Simulation summary

alpha-YbH$_{2}$ (110) surface, slab thickness = 7.4 Å
functional: DFT-PBEsol
remark: 4f levels left out
computed minimum vertical band gap: 2.708 eV

tetradymite-type Sb$_{2}$SeTe$_{2}$ in R-3m, atomically thin sheet, number of layers: 3
functional: DFT-HSE06
computed minimum vertical band gap: 0.441 eV
measured: bulk Sb2SeTe2 (R-3m): band gap = 0.34 eV (296 K, optical transmission)

monoclinic lithium silver fluoride LiAgF$_{4}$ (001) surface in P2$_{1}$/c, slab thickness = 8.1 Å
functional: DFT-r2SCAN
VBM depth below vacuum: 9.24 eV

tetragonal potassium nickel selenide KNi$_{2}$Se$_{2}$ in I4/mmm
functional: DFT-PBEsol
lattice parameter along the a axis: 3.880 angstrom
length of lattice vector c: 12.79 angstrom
ρ$_{calc}$: 5.426 g/cc
average nearest-neighbour interatomic distance: 2.542 angstrom
shortest interatomic distance d$_{min}$: 2.346 angstrom
measured: a = 3.904, c = 13.443 Å (diffraction)

hexagonal Ag$_{2}$Ga intermetallic in P-62m, (10-10) surface plane, slab thickness = 20.3 Å
functional: DFT-PBE
workfunction: 4.45 eV

triclinic HgZn$_{3}$S$_{2}$Se$_{2}$ in P1
functional: DFT-PBE
lattice parameter along the a axis: 4.041 angstrom
unit cell dimension b: 6.984 angstrom
length of lattice vector c: 7.034 angstrom
ρ$_{calc}$: 5.485 g/cc
average nearest-neighbour interatomic distance: 2.417 angstrom
average distance from Zn to its 4 nearest neighbors: 2.436 angstrom

L12 MgAg$_{3}$ in Pm-3m
functional: PET-OMAD-S (machine-learned potential)
average volume per atom: 16.9 Å³ per atom
measured: volume = 17.34 Å³/atom (diffraction)

Ca2NH in P-3m1, (11-20) surface, 3.5 Å film
functional: DFT-HSE06
computed band gap E$_{g}$: 0.77 eV

trigonal NaSbTe$_{2}$ (11-20) surface in P3m1, slab thickness = 15.6 Å
functional: HSE06@PBE
remark: doubtful: the cells may differ in a second way, such as a distortion that only some of them made, so their differences needn't come from the stated change
computed band gap E$_{g}$: 1.43 eV
measured: bulk NaSbTe2 (alloy, Fm-3m): band gap = 0.47 eV

tetragonal RuCuAl$_{4}$ intermetallic in I422, (100) surface plane, slab thickness = 5.9 Å
functional: vdW-DF-C09
remark: doubtful: it includes the strain energy of another functional's geometry
specific surface energy: 2.07 J/m^2

trigonal B$_{3}$BiAsSb (11-20) surface in P3m1, slab thickness = 3.7 Å
functional: DFT-PBEsol
electron affinity: 4.03 eV

Sn3GeO8 in Immm, Sb substituting for Sn (site 2 of 2), 1 in 6
functional: revPBE+D3(BJ)
remark: doubtful: it includes the strain energy of another functional's geometry
substitutional energy: 1.50 eV

monoclinic Mg$_{6}$SeTe$_{5}$ in Cm
functional: DFT-PBEsol
ρ$_{calc}$: 3.721 g/cc
average nearest-neighbour interatomic distance: 2.717 angstrom
lattice parameter along the a axis: 23.40 angstrom
unit cell dimension b: 4.508 angstrom
length of lattice vector c: 7.301 angstrom
conventional unit-cell parameter β: 90.04 deg

triclinic Al$_{5}$PSbAs$_{3}$ in P1, neutral missing As atom (v$_{\mathrm{As}}$) (site 1 of 3), supercell of 30 atoms
functional: DFT-PBE
remark: doubtful: the moment doesn't fit the electron count, so bands are partly filled on this k-mesh
total spin moment per cell: 0.672 μB
maximum local spin moment: 0.034 μB

Na2CdPb in F-43m, (110) surface, 10.6 Å film
functional: WC
specific surface energy: 0.47 J/m^2

Ga2AsSb in P3m1, (11-20) surface, 8.3 Å film
functional: DFT-PBEsol
specific surface energy: 0.48 J/m^2